Simulation summary

hexagonal Gd2O3 (P-3m1)
functional: r2SCAN
remark: without LO-TO splitting
highest Γ-point phonon frequency: 475 cm^-1
experiment: Gd2O3 (Ia-3): highest zone-centre phonon = 569 cm⁻¹ (powder, Raman)

AuAgTe4 (P2/c, no. 13), uniaxially strained by +1.5% along [010], zero transverse strain
functional: r2SCAN
remark: without LO-TO splitting
highest Γ-point phonon frequency: 169 cm^-1
experiment: unstrained AuAgTe4 (P2/c): highest zone-centre phonon = 158 cm⁻¹ (300 K, polarized Raman)

Sc4YAlN6 (C2/m, no. 12)
functional: PBE
remark: without LO-TO splitting
highest Γ-point phonon frequency: 673 cm^-1

WSSe, 2D sheet, under an in-plane biaxial strain of -0.75%
functional: Stillinger-Weber (force field)
remark: without LO-TO splitting
highest Γ-point phonon frequency: 482 cm^-1

SnSi5 (I-4m2)
functional: PET-OMat-S (machine-learned potential)
remark: without LO-TO splitting
highest Γ-point phonon frequency: 470 cm^-1

In2AlAs3 (P3m1, no. 156), using the In2AlP3 cell parameters
functional: PBEsol
remark: without LO-TO splitting
highest Γ-point phonon frequency: 391 cm^-1

Cu2InGaO4 (C2/m)
functional: r2SCAN
remark: without LO-TO splitting
highest Γ-point phonon frequency: 697 cm^-1

RbLuO2 (R-3m, no. 166)
functional: PET-MAD-S 1.6+D3(BJ) (machine-learned potential)
remark: without LO-TO splitting
highest Γ-point phonon frequency: 472 cm^-1

HfTa3C4 (Pm-3m, no. 221)
functional: r2SCAN
remark: without LO-TO splitting
highest Γ-point phonon frequency: 656 cm^-1

tausonite (SrTiO3), +0.5% uniaxial deformation along [111]
functional: PBEsol
remark: without LO-TO splitting
highest Γ-point phonon frequency: 533 cm^-1
experiment: unstrained SrTiO3 (cubic perovskite, Pm-3m): highest zone-centre phonon = 544 cm⁻¹ (single crystal, 300 K, infrared ellipsometry)

LuScAl2O6 (P4/mmm)
functional: MACE-MPA-0 (machine-learned potential)
remark: without LO-TO splitting
highest Γ-point phonon frequency: 844 cm^-1

Zn2AsBr (P2, no. 3)
functional: PET-MAD-S 1.6+D3(BJ) (machine-learned potential)
remark: without LO-TO splitting
highest Γ-point phonon frequency: 309 cm^-1

ordered PbS0.75Se0.25 (Cmmm, no. 65), biaxially strained by -3% in the (001) plane
functional: PBE
remark: without LO-TO splitting
highest Γ-point phonon frequency: 227 cm^-1

Mg2ZnO3 (P-3m1, no. 164)
functional: PBE
remark: without LO-TO splitting
highest Γ-point phonon frequency: 600 cm^-1

ordered HgS0.5Se0.5 (P3m1, no. 156)
functional: PBE
remark: without LO-TO splitting
highest Γ-point phonon frequency: 225 cm^-1

FeCoSi (P-3m1, no. 164)
functional: PET-OMat-S (machine-learned potential)
remark: without LO-TO splitting
highest Γ-point phonon frequency: 348 cm^-1